Calculated properties

[DFT-PBEsol] cubic CdGa2S4 (cadmium gallium sulfide) in #227: conduction-band effective mass = 0.11 m_0 [experiment: CdGa2S4 (I-4): electron mass = 0.19 m_e (single crystal, in the basal plane, 10 K, analysis of measured exciton spectra)]
[HSE06@PBE] tetragonal Cs2SnCdI6 in #83, +1.5% (100) biaxial strain: computed direct band gap = 2.096 eV
[PET-MAD-S 1.6 (machine-learned potential)] CuSnO2, 2D form, -0.75% equibiaxial in-plane strain: strain energy = 1.479 meV per atom, average in-plane stress (tensile positive) = -0.892 N/m
[PET-OMat-S (machine-learned potential)] ferberite (ferrous tungstate) in #13, uniaxially strained by -1.6% along [001]: strain energy = 1.633 meV per atom, uniaxial stress (tension positive) = -2.767 GPa
[PET-MAD-S 1.6 (machine-learned potential)] cubic Mo6AlSn in #200: G_VRH = 117.6 GPa, Hill Young's modulus E_H = 292.8 GPa, C11 = 388.2 GPa, C12 = 93.36 GPa, C44 = 101.0 GPa, Poisson's ratio (Voigt–Reuss–Hill average) = 0.245
[DFT-PBEsol] trigonal Y3GaAl2N6 in #156, lattice parameters set to In3GaAl2N6 values: computed band gap = 1.55 eV
[DFT-PBE] cubic PtSi (platinum monosilicide) in #221: cell volume per atom = 14.6 Å^3/atom [experiment: PtSi (Pnma): volume = 14.79 Å³/atom (diffraction)]
[DFT-PBEsol] Sn2Si6C7Ge in P3m1, -2% biaxial strain in the (0001) plane: perpendicular strain ε_⊥ along the (0001) normal = 7.101 %